{"compound": "cubic LaAlO3", "space_group": "Pm-3m, #221", "system": "-3% uniaxial strain along [111]", "method": "TPSS", "V/N [A^3/atom]": 10.7, "experimental value": "unstrained LaAlO3 (Pm-3m): volume = 11.08 Å³/atom (diffraction)"}
{"compound": "Y3Cu2", "space_group": "P63/m, #176", "method": "PET-OMat-S (machine-learned potential)", "V/N [A^3/atom]": 24.0}
{"compound": "Mg2CuCd", "space_group": "Fm-3m, #225", "method": "LDA", "V/N [A^3/atom]": 16.9}
{"compound": "SrSnO3", "space_group": "R-3, #148", "method": "GGA-PBE", "V/N [A^3/atom]": 15.6, "experimental value": "SrSnO3 (Pnma): volume = 13.07 Å³/atom (diffraction)"}
{"compound": "TaTiRe2", "space_group": "P2/m, #10", "system": "-0.5% biaxial strain in the (001) plane", "method": "PET-OMAD-S (machine-learned potential)", "V/N [A^3/atom]": 15.3}
{"compound": "ordered In0.5Ga0.5Te", "space_group": "P4/mmm, #123", "method": "GGA-PBEsol", "V/N [A^3/atom]": 27.0}
{"compound": "ordered GeS0.375Se0.625", "space_group": "C2/m, #12", "method": "PET-OMat-S (machine-learned potential)", "V/N [A^3/atom]": 21.8}
{"compound": "SrCaAl4Si4", "space_group": "P2/m", "system": "-1% biaxial strain in the (001) plane", "method": "MACE-MPA-0 (machine-learned potential)", "V/N [A^3/atom]": 21.6}
{"compound": "Hf2InC MAX phase", "space_group": "P63/mmc, #194", "method": "MACE-MPA-0 (machine-learned potential)", "V/N [A^3/atom]": 17.7}
{"compound": "ordered Ta0.5Nb0.5C", "space_group": "P-6m2, #187", "method": "LDA", "V/N [A^3/atom]": 12.7}
{"compound": "Cd4Sb2O", "space_group": "I4/mmm, #139", "method": "GGA-PBEsol", "V/N [A^3/atom]": 22.3}
{"compound": "Pb4C3Ge", "space_group": "Cm", "method": "SevenNet-0 (machine-learned potential)", "V/N [A^3/atom]": 21.7}
{"compound": "Ba2TiNbS6", "space_group": "P-3m1, #164", "method": "SevenNet-0 (machine-learned potential)", "V/N [A^3/atom]": 23.7}
{"compound": "tetragonal LiInO2", "method": "r²SCAN", "V/N [A^3/atom]": 10.9}
{"compound": "LaYAlScO6", "space_group": "R3", "method": "r²SCAN", "V/N [A^3/atom]": 14.0}
{"compound": "VWCN", "space_group": "Pmm2, #25", "method": "GGA-PBE", "V/N [A^3/atom]": 9.7}
{"compound": "BaCu2As2", "space_group": "C2/m, #12", "method": "GGA-PBE", "V/N [A^3/atom]": 21.0}
{"compound": "ordered Sn0.4Ge0.6Se", "space_group": "C2/m, #12", "system": "-2% biaxial strain in the (001) plane", "method": "rev-vdW-DF2", "V/N [A^3/atom]": 24.6}
{"compound": "C14 HfFe2", "space_group": "P63/mmc", "system": "+0.75% uniaxial strain along [0001]", "method": "PET-OMat-S (machine-learned potential)", "V/N [A^3/atom]": 14.0}
{"compound": "TlKPb2I6", "space_group": "P4/mmm, #123", "method": "MACE-MPA-0 (machine-learned potential)", "V/N [A^3/atom]": 50.9}
{"compound": "ordered TiSi0.5Ge0.5", "space_group": "Pmmm, #47", "system": "at 5 GPa", "method": "PET-MAD-S 1.6 (machine-learned potential)", "V/N [A^3/atom]": 14.6}
{"compound": "CuAlSiSe4", "space_group": "I-4", "system": "-3% biaxial strain in the (001) plane", "method": "GGA-PBE", "V/N [A^3/atom]": 22.5}
{"compound": "Sn2Pb4Se3Te3", "space_group": "Cm", "method": "GGA-PBEsol", "V/N [A^3/atom]": 30.2}
{"compound": "WTiO4", "space_group": "Cmmm", "method": "revPBE", "V/N [A^3/atom]": 11.2}
{"compound": "B2NP", "space_group": "P3m1, #156", "method": "revTPSS", "V/N [A^3/atom]": 8.8}
{"compound": "L12 TiPd3", "space_group": "Pm-3m", "method": "r²SCAN+rVV10", "V/N [A^3/atom]": 14.7, "experimental value": "volume = 13.94 Å³/atom (diffraction)"}
{"compound": "SbBN2", "space_group": "R32", "system": "at 12 GPa", "method": "rev-vdW-DF2", "V/N [A^3/atom]": 12.8}
{"compound": "SrTiO3", "space_group": "Imma, #74", "method": "LDA", "V/N [A^3/atom]": 11.5, "experimental value": "SrTiO3 (Pm-3m): volume = 11.85 Å³/atom (diffraction)"}
{"compound": "Al3B5As8", "space_group": "Pm, #6", "method": "r²SCAN", "V/N [A^3/atom]": 17.1}
{"compound": "Al3B2As5", "space_group": "R3m, #160", "method": "PET-OMat-S (machine-learned potential)", "V/N [A^3/atom]": 19.7}
{"compound": "orthorhombic Cu3AsS4", "system": "+1.5% biaxial strain in the (001) plane", "method": "vdW-DF2", "V/N [A^3/atom]": 21.5, "experimental value": "unstrained Cu3AsS4 (Pmn21): volume = 18.27 Å³/atom (diffraction)"}
{"compound": "InAlPSb", "space_group": "R3m, #160", "method": "GGA-PBEsol", "V/N [A^3/atom]": 27.0}